DFT results

Calculations on PbPt2O6 (Pmn21) (no spin) with DFT (r2SCAN) yield a formation energy of -0.7 eV atom⁻¹.

Calculations on GeH<sub>6</sub>Si (#160) with r²SCAN+D4 yield a cell volume per atom of 13 Å^3/atom.

In experiments on LiNZn (F-43m), the band gap is 1.91 eV (at an unstated temperature). With hybrid DFT (HSE06), we obtain for LiNZn (#62) a computed direct gap E<sub>g</sub>^dir of 1.99 eV.

With r²SCAN+rVV10, we obtain for Al<sub>3</sub>O<sub>6</sub>Rh (#146) a net spin moment of 0.0 μ_B/atom.

With hybrid DFT (HSE06), we obtain for AlH<sub>6</sub>K<sub>3</sub> (#14) a net spin moment of 0.0 μ_B/atom.

With DFT (PBE), we obtain for Nb2RuIr (I4/mmm) a formation energy of -0.3 eV atom⁻¹.

With DFT (PBE), we obtain for Be<sub>5</sub>CoNi<sub>2</sub> (#123) a cell volume per atom of 9 Å^3/atom.

With DFT (r2SCAN), we obtain for K2Li4Te3 (Pnma) a net spin moment of 0.0 μ_B/atom.

Experiment gives RbSb (P212121) a density of 4.08 g/cm³ (X-ray). With DFT (r2SCAN), we obtain for RbSb (#19) a mass density of 3.96 g/cm3, an E<sub>hull</sub> (compound itself excluded from the hull) of -38 meV/atom and an energy of cohesion of 2.22 eV atom⁻¹.

With HSEsol, we obtain for Cs<sub>2</sub>MgPd<sub>2</sub>Se<sub>4</sub> (#69) a formation energy of -1.0 eV atom⁻¹.

Calculations on B4 MgS with HSEsol yield a net spin moment of 0.0 μ_B/atom.

With DFT (r2SCAN), we obtain for Cs<sub>2</sub>NiO<sub>2</sub> (#139) a mass density of 4.50 g/cm3, an E<sub>hull</sub> (compound itself excluded from the hull) of -52 meV/atom and an energy of cohesion of 3.64 eV atom⁻¹.

Experimentally, GeN2Zn (Pna21) has a volume of 11.40 Å³/atom (diffraction). Calculations on GeN<sub>2</sub>Zn (#115) with the RPA on the volume (on PBEsol's orbitals) yield a V<sub>0</sub> (RPA) of 11.40 Å^3/atom.

Calculations on CaO<sub>6</sub>Ta<sub>2</sub> (#26) (gap: HSE06, wavelength: 589, thickness: 500) with DFT (r2SCAN) yield a computed E<sub>P</sub> at the smallest direct gap of 0.00 eV.

With DFT (PBE), we obtain for LuPd<sub>3</sub>S<sub>4</sub> (#223) a mass density of 6.96 g/cm3, an E<sub>hull</sub> (compound itself excluded from the hull) of 38 meV/atom, an energy of cohesion of 4.28 eV atom⁻¹ and a density of states at the Fermi energy of 0.45 per eV per atom.

Calculations on Ba<sub>2</sub>P<sub>3</sub>Pa (#12) with r²SCAN+rVV10 yield a compression modulus of 61 GPa.